First-principles data

Formula  Space group  Case  Theory  Remark  Result  lab value
monoclinic Ni4 Pt1  C2/m  (100) surface, 3.6 Å film  DFT-PBEsol  -  electron work function 4.93 eV  -
SnS2  Fd-3m  (001) surface, 7.8 Å film  revTPSS  -  valence band maximum below the vacuum level 6.01 eV  SnS2 (2H polytype, hexagonal layered, P-3m1): ionisation energy = 6.44 eV (single crystal, (001) face, 300 K, XPS valence band and secondary electron cut-off)
triclinic Sb4 Se3 Te3  P-1  Si(Sb) center (site 2 of 2), 1 in 12  rev-vdW-DF2  -  substitution energy E_sub 0.71 eV  -
orthorhombic Cu2GeSe3  -  (100) surface, 6.0 Å film  PBE+D3(BJ)  doubtful: it includes the strain energy of another functional's geometry  specific surface energy 0.56 J m⁻²  -